PBE+D3(BJ) gives the gallium selenide GaSe (space group P6̄m2) a theoretical Eg (direct) of 0.779 eV. Experiment gives it a smallest direct gap of 2.02 eV (2H epsilon layered hexagonal, 300 K, optical absorption).

HSE06@PBE gives the (010) facet of tin magnesium oxide SnMgO₂ (space group P2₁/m) (7.0 Å film) a theoretical Eg (direct) of 2.740 eV.

DFT-HSE06 gives a sheet of PbZnTe2 (space group P63mc) (2 layers) a theoretical Eg (direct) of 1.650 eV.

DFT-PBE gives the (100) facet of cadmium mercury telluride CdHg₄Te₅ (space group I4̄m2) (9.4 Å film) a theoretical Eg (direct) of 0.667 eV. As measured, bulk Hg0.8Cd0.2Te (alloy, F-43m) has a band gap of 0.16 eV (298 K, optical absorption).

PBE0@PBE predicts that the (010) facet of hafnium zirconium oxide HfZrO₄ (space group Pc) (5.2 Å film) has a theoretical Eg (direct) of 6.538 eV.

HSEsol predicts that the (0001) surface of geikielite (MgTiO3) (space group R-3) (14.0 Å film) has a theoretical Eg (direct) of 3.760 eV. In experiments on bulk MgTiO3 (geikielite, R-3), the band gap is 3.7 eV.

PBE0@PBE gives the (110) facet of ZrGeTe₄ (space group Cmc2₁) (11.6 Å film) a theoretical Eg (direct) of 1.733 eV.

r²SCANh predicts that the (112̄0) facet of cadmium hafnium oxide CdHfO₃ (space group R3c) (11.0 Å film) has a theoretical Eg (direct) of 3.627 eV.

DFT (LDA) gives a freestanding sheet of BN (space group P6̄m2) (1 layer) a theoretical Eg (direct) of 4.615 eV. When BN (hexagonal (h-BN), P63/mmc) is measured, the smallest direct gap is 6.4 eV (film, 300 K, photocurrent spectroscopy).

DFT-HSE06 gives the (112̄0) facet of CdPbSSe (space group R3m) (10.4 Å film) a theoretical Eg (direct) of 2.481 eV.

HSE06@PBE predicts that the (112̄0) facet of wurtzite GaP (9.7 Å film) has a theoretical Eg (direct) of 2.553 eV. Measurements on GaP (P63mc) find a band gap of 2.19 eV (nanostructure, film, 10 K, photoluminescence excitation).

DFT-PBE gives the (112̄0) facet of GaIn₂As₂Sb (space group P3m1) (8.8 Å film) a theoretical Eg (direct) of 0.769 eV.

DFT-PBEsol gives the (010) facet of orthorhombic SnCd₂O₄ (5.0 Å film) a theoretical Eg (direct) of 0.930 eV.

HSE06@PBE gives the (110) surface of rock-salt RbH (space group Fm-3m) (12.6 Å film) a theoretical Eg (direct) of 3.561 eV. When bulk RbH (Fm-3m) is measured, the optical gap is 4.91 eV (at an unstated temperature, by optical transmission).

DFT-HSE06 gives the (110) facet of rock-salt CaTe (11.1 Å film) a theoretical Eg (direct) of 2.093 eV.

DFT-PBE predicts that the (001) facet of beta-TaNO (space group P2₁/c) (7.7 Å film) has a theoretical Eg (direct) of 1.960 eV. Experimentally, bulk TaNO (P21/c) has a smallest direct gap of 2.67 eV (powder, optical).

HSE06@PBE gives the (100) surface of InGa2N3 (space group Cmc21) (5.0 Å film) a theoretical Eg (direct) of 2.098 eV.

DFT-HSE06 predicts that the (110) surface of ScAlN2 (space group P4/mmm) (12.8 Å film) has a theoretical Eg (direct) of 2.342 eV.

DFT-PBEsol gives Mg₄S₂SeTe (space group P3m1) a theoretical Eg (direct) of 1.347 eV.

DFT-PBEsol predicts that the (001) facet of monoclinic Ag₂CO₃ (4.9 Å film) has a theoretical Eg (direct) of 1.944 eV.

PW91 predicts that the (001) surface of pyrite FeS2 (space group Pa-3) (5.3 Å film) (remark: doubtful) has a theoretical Eg (direct) of 0.582 eV.

HSE06@PBE gives the (001) facet of cadmium arsenide CdAs (space group Pbca) (12.2 Å film) a theoretical Eg (direct) of 0.978 eV.

DFT-HSE06 predicts that Mg₆SiSn₂ (space group Immm) (remark: doubtful: the step to a band edge, which was taken from another method's bands, may not hold here) has a theoretical Eg (direct) of 0.533 eV.

PW91 predicts that the (110) surface of chalcopyrite ZnSnAs2 (space group I-42d) (6.2 Å film) (remark: doubtful: the gap is so narrow that the bands may be crossed or inverted) has a theoretical Eg (direct) of 0.523 eV. Measurements on bulk ZnSnAs2 (I-42d) find a band gap of 0.67 eV.